First-principles data

r2SCANh predicts that dimorphite (As4S3) has a rigidity modulus μ of the isotropic aggregate of 3.10 GPa, an aggregate Young's modulus of 7.89 GPa, a Poisson's ratio of a randomly oriented polycrystal of 0.274, an elastic constant C11 of 10.7 GPa, an elastic constant C12 of 4.0 GPa and an elastic constant C13 of 4.6 GPa.
AFQMC predicts that chalcopyrite ZnSiP2 in I-42d (structure relaxed at the r²SCAN level) (remark: in a supercell of 8 atoms, carried to the infinite crystal by the RPA) has an atomic volume of 19 A^3/atom.
Experiment gives La2Ti2O7 (P21) a volume of 12.65 Å³/atom (diffraction). revPBE+D3 predicts that La2Ti2O7 in P21 has an atomic volume of 13 A^3/atom.
r2SCAN+D4 gives rock-salt SrSe an elastic constant C33 of 107 GPa, an elastic constant C44 of 23.1 GPa and an elastic constant C66 of 23.1 GPa.
B3LYP predicts that CaSnO3 in Pnma has a computed Eg^dir of 4.31 eV.
vdW-DF3-opt2 gives HfAg in P4/nmm an atomic volume of 19 A^3/atom.
PBE+U predicts that Mn2SiO4 in Pnma (remark: in its own antiferromagnetic order) has a magnetic moment per atom of 0.0 μB/atom.
PBE+D3 predicts that ScNi2 in Fd-3m has a Sc spin moment of 0.00 Bohr magnetons and a Ni spin moment of 0.00 Bohr magnetons.
BEEF-vdW predicts that chalcopyrite AgAlSe2 in I-42d has a ΔEf of -0.6 eV per atom.
Experimentally, NaSi3BO8 (P-1) has a = 7.839, b = 12.373, c = 6.807 Å (triclinic feldspar, B ordered in T1o, single crystal, 300 K, C-1 setting, single-crystal X-ray diffraction, on the paper's own axes). DFT (r2SCAN) gives reedmergnerite (NaSi3BO8) a lattice parameter a of 6.818 Å, a b of 7.194 Å, a cell length c of 7.441 Å, a lattice angle α of 115.37 deg, an interaxial angle β of 100.68 deg and a lattice angle γ of 107.03 deg.
DFT-PBEsol gives orthorhombic GdAlO3 (remark: on the crystal relaxed again in that) an electronic part of the relative permittivity (εel) of 4.58.
revPBE predicts that Sr(OH)2 in Pnma (remark: it relaxed far from the starting structure) has a lattice parameter a of 12.996 Å, a b of 3.929 Å and a cell length c of 5.565 Å.
In the lab, GaSb (F-43m) shows a longitudinal speed of sound of 4.3 km/s, a transverse speed of sound of 2.52 km/s and a Debye temperature of 267 K (sphalerite, 298 K). optB88-vdW predicts that GaSb has a longitudinal wave velocity vl of 3.94 km/s, a shear-wave speed of 2.31 km/s and a θ_Debye of 244 K.
revTPSS predicts that beta-Ga2O3 in C2/m has an elastic constant C33 of 317 GPa, an elastic constant C44 of 52.6 GPa and an elastic constant C66 of 87.1 GPa.
Measurements on SrGeO3 (Pm-3m) find a band gap of 2.7 eV (cubic perovskite). RPBE predicts that SrGeO3 in Pm-3m has a computed band gap of 0.0 eV.
In the lab, CsOs2O6 (Fd-3m) shows a Debye temperature of 232 K (β-pyrochlore). r2SCAN+D3 gives β-pyrochlore CsOs2O6 a longitudinal wave velocity vl of 5.82 km/s, a shear-wave speed of 3.38 km/s and a θ_Debye of 458 K.